DFT results

Within rVV10, As2Sb2S3Se3 in R3m is found to have an average volume per atom of 24.6 Å^3/atom.
ZrNbAlC (zirconium niobium aluminum carbide) in P-3m1 was studied in PBEsol, where its bulk modulus B0 equals 154 GPa.
Within HSE06, W2Ru3Cu3 in Amm2 is found to have an average volume per atom of 13.3 Å^3/atom.
Within LDA, TiAu2Zn intermetallic in P4/mmm (remark: doubtful: it includes the strain energy of another functional's geometry) is found to have a formation energy of -0.37 eV atom⁻¹.
CuAl intermetallic in P6/mmm (at the lattice parameters of NiAl) was studied in r2SCAN, where its average DOS within approximately ±0.2 eV of the Fermi level equals 0.254 states/eV per atom.
SrMg2Sn2 intermetallic in I4/mmm was studied in r2SCAN, where its average volume per atom equals 28.9 Å^3/atom.
Within PBEsol, ZnHfN2 (zinc hafnium nitride) in R-3m is found to have an average electron effective mass of 0.56 mₑ.
InAl2PAs2 in Imm2 (under 4 GPa pressure) was studied in GFN1-xTB (tight binding), where its average volume per atom equals 21.6 Å^3/atom.
Rb3Cr3Se2S4 in P1 was studied in PBEsol, where its net spin moment equals 0.75 μB per atom.
ZrRuAl intermetallic in P-62m was studied in PBEsol (remark: without LO-TO splitting), where its highest-frequency Γ mode without LO–TO splitting equals 349 cm⁻¹.
Within SOGGA11, Sr4PbS5 (strontium lead sulfide) in I4/mmm is found to have a hole effective mass (harmonic mean over directions) of 0.256 mₑ.
Experimentally, LiZnP (F-43m) at ambient pressure has a volume of 16.08 Å³/atom (diffraction). LiZnP in F-43m (at 9 GPa) was studied in LDA, where its average volume per atom equals 13.3 Å^3/atom.